DFT results

Calculations on hexagonal ScRhGe (P-62m) (-0.8% [11-20] uniaxial strain) with r²SCAN+rVV10 yield a volume per atom of 16 Å³/atom. Experimentally, unstrained Sr2Nb2O7 (Cmc21) has a volume of 13.58 Å³/atom (diffraction). Calculations on Sr2Nb2O7 (Cmc21) (-2% uniaxial strain along [100]) with DFT (PBEsol) yield a volume per atom of 14 Å³/atom. Calculations on tetragonal AgCdHgBSe₄ (I-4) (+3% [100] uniaxial strain) with r2SCAN meta-GGA yield a volume per atom of 24 Å³/atom. With rev-vdW-DF2, we obtain for hexagonal Ga₂Al₃B₃N₈ (P-6m2) a volume per atom of 13 Å³/atom. Calculations on cubic Sc₄P₃Bi (Pm-3m) with SOGGA11 yield a volume per atom of 21 Å³/atom. With PET-OMat-S (machine-learned potential), we obtain for tetragonal Ta₆Mo (I4/mmm) ((110) in-plane biaxial strain of -4.5%) a volume per atom of 17 Å³/atom. With r2SCAN meta-GGA, we obtain for rhombohedral K₄BeAsP (R3m) a volume per atom of 33 Å³/atom. In the lab, PtTe2 (P-3m1) shows a volume of 24.43 Å³/atom (diffraction). With DFT (PBEsol), we obtain for cubic PtTe₂ (Pa-3) a volume per atom of 24 Å³/atom. With PET-OMat-S (machine-learned potential), we obtain for rhombohedral MnCo₂Al₄ (R-3m) a volume per atom of 13 Å³/atom. Calculations on hexagonal Sn₄C₂TeSe (P-6m2) (under 6 GPa pressure) with r2SCAN meta-GGA yield a volume per atom of 19 Å³/atom. Measurements on CsMnBr3 (P63/mmc) find a volume of 32.76 Å³/atom (diffraction). Calculations on hexagonal CsMnBr₃ (P6₃/mmc) with PBEsol+U (remark: not the ground state) yield a volume per atom of 32 Å³/atom. With r²SCAN+D3(BJ)-ATM, we obtain for rhombohedral Lu₂GeSe (R-3m) a volume per atom of 23 Å³/atom. Calculations on trigonal TiWNbC₃ (P3m1) with r2SCAN meta-GGA yield a volume per atom of 11 Å³/atom. With SevenNet-l3i5 (machine-learned potential), we obtain for BaLaPd2P2 (P-3m1) a volume per atom of 23 Å³/atom. In experiments on unstrained SnO (P4/nmm), the volume is 17.48 Å³/atom (diffraction). Calculations on alpha-SnO (P4/nmm) (+1.2% uniaxial strain along [110]) with rVV10 yield a volume per atom of 19 Å³/atom. With r²SCAN+SOC, we obtain for hexagonal PtCd₁₅ (P-6m2) a volume per atom of 20 Å³/atom. With PET-MAD-S 1.6+D3(BJ) (machine-learned potential), we obtain for Te2Se (R3m) (at 0.5 GPa) a volume per atom of 30 Å³/atom. With rev-vdW-DF2, we obtain for tetragonal CuAlOSe (P4/nmm) (under 1 GPa pressure) a volume per atom of 14 Å³/atom. With SevenNet-l3i5 (machine-learned potential), we obtain for tetragonal CaCdO₂ (P4/nmm) a volume per atom of 14 Å³/atom. Calculations on tetragonal V₂WGe₂ (P4/mbm) with SOGGA yield a volume per atom of 14 Å³/atom. Calculations on monoclinic Si₂HCl₅ (P2₁/c) (+3.6% [001] uniaxial strain) with r²SCAN+D3(BJ) yield a volume per atom of 27 Å³/atom. Calculations on orthorhombic InGa₃P₂Sb₂ (Cmm2) (P1 ordered phase) with DFT (PBEsol) yield a volume per atom of 25 Å³/atom. With r2SCAN meta-GGA, we obtain for trigonal Hg₃Be₅S₇Se (P3m1) ((10-10) in-plane biaxial strain of +0.8%) a volume per atom of 19 Å³/atom. With DFT (PBEsol), we obtain for rhombohedral Ga₃In₄As₄Sb₃ (R3m) (under 8 GPa pressure) a volume per atom of 25 Å³/atom.